DFT results

Compound; Symmetry; Case; Functional; Result; experimental value
Mn3Pd5; P4/mmm; no spin; r2SCAN; "cell length a 2.651 Å; c lattice constant 15.13 Å; density ρ 10.88 g/cm3; average nearest-neighbour interatomic distance 2.581 Å"; -
TaIr3Al2; P4/mmm; under 5 GPa; r2SCAN; "cell length a 2.900 Å; c lattice constant 9.946 Å; density ρ 16.11 g/cm3; average nearest-neighbour interatomic distance 2.600 Å"; -
Sr2YBiO2Te3; Cm; +2.4% (001) biaxial strain; HSE06; "cell length a 14.67 Å; unit-cell edge length b 4.383 Å; c lattice constant 9.582 Å; density ρ 5.644 g/cm3; average nearest-neighbour interatomic distance 2.500 Å; shortest bond length from Y to its first coordination sphere 2.035 Å"; -
Pt3S3TeSe2; Cm; +1.6% (001) biaxial strain; PBEsol; "cell length a 12.07 Å; unit-cell edge length b 3.762 Å; c lattice constant 8.354 Å; density ρ 8.574 g/cm3; average nearest-neighbour interatomic distance 2.437 Å; shortest bond length from S to its first coordination sphere 2.347 Å"; -
HfCu4Zn; F-43m; -; r2SCAN; "cell length a 6.845 Å; density ρ 10.32 g/cm3; average nearest-neighbour interatomic distance 2.554 Å; shortest bond length from Hf to its first coordination sphere 2.838 Å; longest Hf–X distance (X = first-shell neighbor) 2.964 Å"; -
HfPd4Al3; R-3m; -2% (0001) biaxial strain; r2SCAN; "cell length a 4.325 Å; c lattice constant 22.32 Å; density ρ 9.441 g/cm3; average nearest-neighbour interatomic distance 2.614 Å; shortest bond length from Hf to its first coordination sphere 2.755 Å; longest Hf–X distance (X = first-shell neighbor) 2.842 Å"; -
C7H5Br2NO2; P-1; -2% [001] uniaxial strain; r2SCAN+D3(BJ); "cell length a 4.369 Å; unit-cell edge length b 8.681 Å; c lattice constant 11.46 Å; density ρ 2.402 g/cm3; average nearest-neighbour interatomic distance 1.238 Å; shortest bond length from H to its first coordination sphere 0.978 Å"; C7H5Br2NO2 (P-1): a = 4.259, b = 8.674, c = 12.083 Å (single crystal, 293 K, single-crystal X-ray diffraction, on the paper's own axes)
Mn3CoAl4; P4/mmm; -; r2SCAN; "cell length a 2.760 Å; c lattice constant 13.53 Å; density ρ 5.345 g/cm3; average nearest-neighbour interatomic distance 2.557 Å"; -
Ti3Cu5; P4/mmm; -; r2SCAN; "cell length a 3.115 Å; c lattice constant 11.13 Å; density ρ 7.089 g/cm3; average nearest-neighbour interatomic distance 2.581 Å"; -
trinickel tetrasulfide (Ni3S4); Fd-3m; under 12 GPa; r2SCAN; "cell length a 9.144 Å; density ρ 5.287 g/cm3; average nearest-neighbour interatomic distance 2.134 Å; shortest bond length from S to its first coordination sphere 2.101 Å; longest S–X distance (X = first-shell neighbor) 2.218 Å; (V − V_0)/V_0 -7.544 %"; Ni3S4 (Fd-3m) at ambient pressure: a = 9.48 Å, density 4.7 g/cm³
stannite-type Cu2HgSnS4; -; -; r2SCAN; "cell length a 5.589 Å; c lattice constant 10.93 Å; density ρ 5.590 g/cm3; average nearest-neighbour interatomic distance 2.358 Å; shortest bond length from S to its first coordination sphere 2.308 Å; longest S–X distance (X = first-shell neighbor) 2.573 Å"; a = 5.58 Å (tetragonal), density 5.66 g/cm³ (tetragonal, calculated from X-ray cell)
V2MoSi; Ama2; -; r2SCAN; "cell length a 4.729 Å; unit-cell edge length b 6.729 Å; c lattice constant 6.735 Å; density ρ 7.002 g/cm3; average nearest-neighbour interatomic distance 2.432 Å"; -